PBE gives Sr2MgWO6 in I4/m (+2% biaxial strain in the (001) plane) a strain normal to the (001) plane of -1.408 %.

PBE predicts that PbMg in P63/mmc (in the PtPb lattice) has a calculated band gap of 0.00 eV.

r2SCAN+SOC gives cubic perovskite PTO a Poisson's ratio (Hill average) of 0.273, a longitudinal speed of sound in a polycrystal of 6.382 km/s, a transverse speed of sound in a polycrystal of 3.569 km/s and an elastic Debye temperature of 514.9 K. In experiments on PbTiO3 (perovskite, P4mm), the Poisson's ratio is 0.2 (ceramic, approximate). In experiments on PbTiO3 (P4mm), the Debye temperature is 337 K (polycrystal, calorimetric, specific heat).

PBE+U predicts that double perovskite MoNiBa2O6 in Fm-3m has a largest spin moment on one atom of 1.800 μB. Measurements on MoNiBa2O6 (Fm-3m) find an ordered moment of 2.04 μB (for Ni, by neutron diffraction, on a powder).

PBEsol gives In2PAs in P-4m2 (ε_[001] = +1%, uniaxial) a lowest optical phonon at the zone centre (negative if imaginary) of 56.21 cm⁻¹.

SevenNet-l3i5 (machine-learned potential) gives α-quartz silica (ε_[0001] = -1%, uniaxial) a volume of 13.3 Å³ per atom. Measurements on unstrained SiO2 (P3121) find a volume of 12.62 Å³/atom (diffraction).

PBEsol predicts that fluorite cerium dioxide (+0.5% equibiaxial strain in (111)) has a calculated band gap of 1.95 eV. As measured, unstrained CeO2 (fluorite, Fm-3m) has a band gap of 3.2 eV (single crystal, UV-visible absorption).

PBE+SOC predicts that zinc-blende SnGe has a calculated band gap of 0.00 eV.

PET-OMAD-S (machine-learned potential) gives TiWO4 in Cmmm a bulk modulus of 243 GPa.

PBEsol gives Al2CuTi3 in P2/m a shortest distance from Cu to its first shell of neighbours of 2.735 Å and a longest distance from Cu to its first shell of neighbours of 2.858 Å.

PBE predicts that VTiGe2 in Pmmm has a volume of 15.3 Å³ per atom.

PBEsol predicts that GeNbO4 in R-3m has a density of states within about 0.2 eV of the Fermi level of 0.266 states/eV per atom.